{"formula": "VZrGe", "sg": "No. 129", "xc": "PET-OMAD-S (machine-learned potential)", "remark": "without LO-TO splitting", "highest Γ-point phonon frequency [cm⁻¹]": 289}
{"formula": "Ca2Sr2SiGeO8", "sg": "No. 5", "xc": "BLYP+D3(BJ)", "enthalpy of formation [eV atom⁻¹]": -3.12}
{"formula": "RuSrP", "sg": "No. 129", "xc": "DFT-r2SCAN", "density of electronic states g(E) within roughly 0.2 eV on either side of the Fermi level [states/eV per atom]": 0.522, "Drude plasma energy ħω_p averaged over directions [eV]": 2.723, "intraband plasma energy for polarisation parallel to the basal plane [eV]": 3.063, "free-carrier plasma energy in the c direction [eV]": 1.865, "⟨ρλ⟩ (orientational average) [10⁻¹⁶ Ω m²]": 25.49, "ρλ perpendicular to the c-axis [10⁻¹⁶ Ω m²]": 20.17}
{"formula": "Ga6Cu2YLa", "sg": "No. 38", "xc": "DFT-r2SCAN", "wavenumber of the lowest-lying optical phonon at the Brillouin zone centre (negative if imaginary) [cm⁻¹]": 73.47}
{"formula": "Au4Si", "sg": "No. 121", "case": "-4.5% [110] uniaxial strain", "xc": "DFT-PBEsol", "remark": "doubtful", "energy difference ΔE with respect to the unstrained lattice [meV atom⁻¹]": 6.309}
{"formula": "RuY2Ca", "sg": "No. 123", "xc": "DFT (LDA)", "density of electronic states g(E) within roughly 0.2 eV on either side of the Fermi level [states/eV per atom]": 0.770}
{"formula": "1T-palladium disulfide", "xc": "HSE06+D3(BJ)", "density of electronic states g(E) within roughly 0.4 eV on either side of the Fermi level [states/eV per atom]": 0.220, "Γ-point frequency of the computational cell's topmost phonon branch [cm⁻¹]": 368.6}
{"formula": "B4NPAs2", "sg": "No. 115", "xc": "PET-OMAD-S (machine-learned potential)", "wavenumber of the lowest-lying optical phonon at the Brillouin zone centre (negative if imaginary) [cm⁻¹]": 51.97}
{"formula": "IrHfGe", "sg": "No. 187", "xc": "DFT-PBEsol", "enthalpy of formation [eV atom⁻¹]": -0.81}
{"formula": "InBPSb", "sg": "No. 160", "case": "uniaxial [0001] strain of -1.5%, laterally clamped", "xc": "DFT-r2SCAN", "energy difference ΔE with respect to the unstrained lattice [meV atom⁻¹]": 3.086, "uniaxial tensile stress (negative in compression) [GPa]": -2.948}
{"formula": "GaLiCs2Cl6", "sg": "No. 225", "case": "under 1 GPa pressure", "xc": "DFT-HSE06", "average volume per atom [A^3/atom]": 25.5}
{"formula": "AlGa4As3Sb2", "sg": "No. 160", "case": "(10-10) in-plane biaxial strain of -2.4%", "xc": "HISS", "calculated bandgap energy [eV]": 0.69}
{"formula": "Au6As2O6SeS", "sg": "No. 146", "case": "in the unit cell of Ag6As2O6SeS", "xc": "DFT-HSE06", "calculated bandgap energy [eV]": 2.07}
{"formula": "vanadium pentasulfide", "sg": "No. 11", "xc": "r2SCAN+D3(BJ)", "length of lattice vector a [Å]": 7.506, "unit cell dimension b [Å]": 4.465, "lattice constant c [Å]": 8.393, "density [g/cc]": 3.098, "average distance from each atom to its closest neighbor [Å]": 2.150, "lattice angle β of the conventional cell [°]": 91.98, "measured": "V2S5 (phase not stated): density = 3 g/cm³ (specific gravity)"}
{"formula": "HgCd3Sb4As4", "sg": "No. 160", "xc": "DFT-r2SCAN", "bulk modulus [GPa]": 32}
{"formula": "BaPbSO6", "sg": "P312", "xc": "HISS+SOC", "calculated bandgap energy [eV]": 4.18}
{"formula": "RuCo2Ag", "sg": "P3m1", "xc": "TASK", "total magnetic moment per atom [μ_B/atom]": 0.93}
{"formula": "InCdCuS3", "sg": "No. 8", "xc": "SevenNet-l3i5 (machine-learned potential)", "bulk modulus [GPa]": 58}
{"formula": "cubic rhenium trioxide", "xc": "DFT (LDA)", "density of electronic states g(E) within roughly 0.4 eV on either side of the Fermi level [states/eV per atom]": 0.205}
{"formula": "magnesium orthotitanate", "sg": "No. 55", "xc": "DFT-r2SCAN", "calculated bandgap energy [eV]": 3.02}
{"formula": "InGaSc3N5", "sg": "No. 44", "xc": "DFT-HSE06", "density [g/cc]": 5.776, "average distance from each atom to its closest neighbor [Å]": 2.198, "length of lattice vector a [Å]": 3.156, "unit cell dimension b [Å]": 4.510, "lattice constant c [Å]": 15.73, "mean separation ⟨d⟩ between scandium and its 6 closest neighbors [Å]": 2.234}
{"formula": "Cd2BaGe2", "sg": "No. 69", "xc": "DFT-r2SCAN", "average volume per atom [A^3/atom]": 25.1, "measured": "Cd2BaGe2 (I4/mmm): volume = 25.03 Å³/atom (298 K, diffraction)"}
{"formula": "Al2Co", "sg": "No. 225", "xc": "MS-PBEl", "average volume per atom [A^3/atom]": 14.8}
{"formula": "ScInGa2N4", "sg": "C2/m", "xc": "DFT-PBEsol", "wavenumber of the lowest-lying optical phonon at the Brillouin zone centre (negative if imaginary) [cm⁻¹]": 123.3, "isotropic average of the lattice thermal conductivity tensor at 300 K [W/(m·K)]": 7.262, "orientation-averaged phonon thermal conductivity at 300 K for isotopically pure material [W/(m·K)]": 7.279}
{"formula": "NiCo4Sc5", "sg": "No. 123", "xc": "DFT (LDA)", "remark": "doubtful: it includes the strain energy of another functional's geometry", "enthalpy of formation [eV atom⁻¹]": -0.40}
{"formula": "AlGa3P3Sb", "sg": "No. 38", "xc": "DFT-r2SCAN", "wavenumber of the lowest-lying optical phonon at the Brillouin zone centre (negative if imaginary) [cm⁻¹]": 60.16, "isotropic average of the lattice thermal conductivity tensor at 300 K [W/(m·K)]": 28.51, "orientation-averaged phonon thermal conductivity at 300 K for isotopically pure material [W/(m·K)]": 29.34}
{"formula": "hcp gold", "sg": "No. 194", "case": "uniaxial [11-20] strain of +1%, laterally clamped", "xc": "HSE12s", "remark": "doubtful: the k-mesh, or the interpolation on it, may be too coarse", "energy difference ΔE with respect to the unstrained lattice [meV atom⁻¹]": 0.668, "uniaxial tensile stress (negative in compression) [GPa]": 1.552}
{"formula": "Ga5InNP4As", "sg": "No. 146", "xc": "DFT-r2SCAN", "direction-averaged hole mass m_h (harmonic mean) [m0]": 0.241, "Γ-point frequency of the computational cell's topmost phonon branch [cm⁻¹]": 508.4, "ΔE_mix vs. R3 In6NP4As and R3 Ga6NP4As [meV atom⁻¹]": 2.598}
{"formula": "WRbCs2Cl6", "sg": "No. 225", "xc": "DFT-PBEsol", "average volume per atom [A^3/atom]": 31.7}
{"formula": "PbAl4Co5", "sg": "No. 123", "xc": "DFT-PBEsol", "density of electronic states g(E) within roughly 0.2 eV on either side of the Fermi level [states/eV per atom]": 0.567}
{"formula": "Ca2P2O7", "sg": "C2/m", "xc": "DFT-r2SCAN", "electron band mass [m0]": 0.53}
{"formula": "Ir7Fe", "sg": "No. 225", "case": "under 10 GPa pressure", "xc": "DFT-PBEsol", "remark": "not the ground state; without LO-TO splitting", "highest Γ-point phonon frequency [cm⁻¹]": 229}